Within rVV10, C22H15Br2O6P (P1, #1) (remark: doubtful) is found to have a hole effective mass (harmonic mean over directions) of 3.526 m_e.
LiZn2GaS4 (I-42m, #121) was studied in hybrid DFT (HSE06), where its theoretical minimum direct energy gap equals 3.712 eV.
MgZn4S3Se2 (R3m, #160) was studied in hybrid DFT (HSE06), where its theoretical electronic band gap equals 2.55 eV.
rock salt ZnS (Fm-3m, #225) was studied in DFT (r2SCAN), where its cell volume per atom equals 16.2 A^3/atom. Measurements on ZnS (10-layer polytype, P63mc) find a volume of 19.76 Å³/atom (diffraction).
ScAg3As2O8 (C2/m, #12) was studied in MS2 (remark: doubtful), where its hole effective mass (harmonic mean over directions) equals 3.734 m_e.
Within AK13, BaO (Pm-3m, #221) (lattice fixed to that of SrO) is found to have a hole effective mass (harmonic mean over directions) of 0.997 m_e.
CdIn3Ir4Rh4Al4 (P-43m) was studied in DFT (LDA) (remark: doubtful: it includes the strain energy of another functional's geometry), where its ΔEf equals -0.50 eV atom⁻¹.
Pb5SnSe6 (P-3m1, #164) (+3% biaxial strain parallel to (11-20)) was studied in DFT-PBEsol, where its cell volume per atom equals 29.1 A^3/atom.
ScPt2Ga7 (I4/mmm, #139) (-2.4% biaxial strain parallel to (110)) was studied in DFT (r2SCAN) (remark: doubtful), where its energy difference ΔE with respect to the unstrained lattice equals 9.422 meV atom⁻¹.
CH7P7O4 (Pc, #7) was studied in PET-OMat-S+D3(BJ) (machine-learned potential), where its cell volume per atom equals 14.1 A^3/atom.
CaPt2GaPb (P4/nmm) (-2.4% biaxial strain in the (001) plane, other dimensions held) was studied in v2-sregTM, where its electronic DOS in a window of about ±0.2 eV centered on the Fermi energy equals 0.458 states/eV per atom.
Sn4TeS7 (P3m1, #156) (+3% biaxial strain parallel to (0001)) was studied in rVV10 (remark: without LO-TO splitting), where its highest-frequency Γ mode without LO–TO splitting equals 275 cm^-1.
Within DFT-PBEsol, CuSi (Immm, #71) is found to have a compression modulus of 130 GPa.
Within DFT-PBEsol, Sr2HfPbO6 (R3, #146) is found to have a ΔEf of -2.60 eV atom⁻¹.
Within PET-OMAD-S (machine-learned potential), In3B2N5 (C2/m, #12) is found to have a cell volume per atom of 11.8 A^3/atom.
Mg2Zn3Se2O3 (P1, #1) (lattice fixed to that of Mg2Zn3S2O3) was studied in DFT-PBEsol, where its electron effective mass equals 0.17 m_e.
Within DFT-PBEsol, Sc5Si4 (C2/m, #12) is found to have a theoretical electronic band gap of 0.00 eV.
Sc3CoCu2Al3 (P-62m, #189) was studied in WC, where its electronic DOS in a window of about ±0.2 eV centered on the Fermi energy equals 0.922 states/eV per atom.
Ge4Sn2S3Se3 (Cm, #8) was studied in BLYP, where its theoretical minimum direct energy gap equals 0.478 eV.
Within hybrid DFT (HSE06), LaCoSi2 (Cmcm) is found to have an electronic DOS in a window of about ±0.2 eV centered on the Fermi energy of 0.361 states/eV per atom, a spin polarization P close to the Fermi level of 4.90 % and a maximum atom-resolved spin moment of 1.067 Bohr magnetons.
Within OFR2, NbMoWReSe8 (Pmm2, #25) is found to have an electronic DOS in a window of about ±0.4 eV centered on the Fermi energy of 0.428 states/eV per atom.
TiNbZn4 (F-43m, #216) was studied in HSE12, where its electronic DOS in a window of about ±0.2 eV centered on the Fermi energy equals 0.487 states/eV per atom.
Al3NbW2Ag2 (Pmm2, #25) (P = 3 GPa) was studied in hybrid DFT (HSE06), where its cell volume per atom equals 15.9 A^3/atom.
Within PET-OMat-S (machine-learned potential), Ba5Al6 (P-6m2, #187) is found to have a Voigt–Reuss–Hill shear modulus of 13.81 GPa, a Young's modulus (Voigt–Reuss–Hill average) of 35.20 GPa, an elastic stiffness constant C11 of 45.74 GPa, an elastic stiffness constant C12 of 8.31 GPa, an elastic stiffness constant C13 of 18.62 GPa and an elastic stiffness constant C33 of 56.39 GPa.
Within mBEEF, Li2AlH5 (P4/mmm, #123) is found to have a ΔEf of -0.13 eV atom⁻¹.
Within DFT-PBEsol, FeP (I4/mmm, #139) is found to have a volumetric mass density of 5.835 g cm⁻³, a mean nearest-neighbour (NN) spacing of 2.302 Å, a lattice constant a of 3.276 Å, a c lattice constant of 4.605 Å and an avg. NN distance at the P site (6 neighbors) of 2.312 Å. In experiments on FeP (orthorhombic, Pnma), the density is 6.07 g/cm³.
Au4SeS (R-3m, #166) was studied in hybrid DFT (HSE06), where its theoretical electronic band gap equals 0.00 eV.
Within PBEsol+SOC, UCoGa (P-62m, #189) is found to have a magnetization M of 0.29 μB/atom. In the lab, it shows a saturation moment per atom of 0.2167 μB (spontaneous magnetization).
Within DFT (r2SCAN), CdTiCl6 (R-3) is found to have an electron effective mass of 1.49 m_e.
VPd3 (P6_3/mmc, #194) ((0001) in-plane biaxial strain of +1.5%, no out-of-plane cell relaxation) was studied in DFT-PBEsol, where its mean nearest-neighbour (NN) spacing equals 2.704 Å, its shortest center-to-vertex distance in the Pd coordination polyhedron equals 2.704 Å and its first-shell Pd bond distance (max.) equals 2.801 Å.
Within AM05, Ti3MoC4 (I4/mmm, #139) is found to have an electronic DOS in a window of about ±0.2 eV centered on the Fermi energy of 0.300 states/eV per atom.
In4Al3Sb7 (R3m, #160) (+3% biaxial strain parallel to (0001)) was studied in hybrid DFT (HSE06), where its cell volume per atom equals 34.0 A^3/atom.